Calculated properties

formula; space group; system; theory; remark; result; measured
AgPd8; I4/mmm; (001)-plane biaxial strain: +2.4%; SevenNet-l3i5 (machine-learned potential); -; volume 15.9 Å³/atom; -
Mn5FePt2Ni8; P-1; -; DFT-PBEsol; -; "density of states within about 0.4 eV of the Fermi level 1.211 states/eV per atom; spin polarisation near the Fermi level 13.29 %; largest spin moment on one atom 3.244 μB"; -
BaLaNiO6Sb; Cm; P = 8 GPa; DFT-HSE06; -; "lattice constant a 9.674 Å; lattice constant b 5.588 Å; lattice constant c 5.639 Å; density 7.401 g/cm³; mean distance to the nearest neighbour 2.074 Å; shortest distance from Sb to its first shell of neighbours 1.949 Å"; -
CuTl5; P4/mmm; -; DFT-HSE06; -; density of states within about 0.2 eV of the Fermi level 0.394 states/eV per atom; -
F10Ga2GePb; C2; -; DFT-HSE06; -; calculated smallest direct gap 5.394 eV; -
Al2CuNi; Imm2; -; MS-PBEl; -; volume 12.8 Å³/atom; -
CaZn3In; I4mm; +2% biaxial strain in the (100) plane, other dimensions held; DFT-r2SCAN; -; "mean distance to the nearest neighbour 2.722 Å; shortest distance from Zn to its first shell of neighbours 2.547 Å; longest distance from Zn to its first shell of neighbours 3.092 Å"; -
CaEuFe4Si4; Cmmm; (010)-plane biaxial strain: -3%; MACE-MPA-0 (machine-learned potential); -; "energy relative to the unstrained cell 14.62 meV/atom; mean in-plane stress, positive in tension -4.895 GPa"; -
Cd2Co2HfIr2Zr; P-4m2; -; DFT-r2SCAN; without LO-TO splitting; highest zone-center phonon 221 cm-1; -
CuZnGaO3; P3m1; -; r2SCAN+D3(BJ); -; density of states within about 0.2 eV of the Fermi level 0.758 states/eV per atom; -
chromium monosulfide (CrS); P6_3/mmc; -; DFT-PBEsol; not the ground state; volume 13.4 Å³/atom; volume = 14.81 Å³/atom (diffraction)
wurtzite ZnO; P63mc; -1.2% biaxial strain in the (10-10) plane; PBEsol+D3(BJ); -; calculated smallest direct gap 0.670 eV; unstrained ZnO (P63mc): band gap = 3.4 eV (0 K)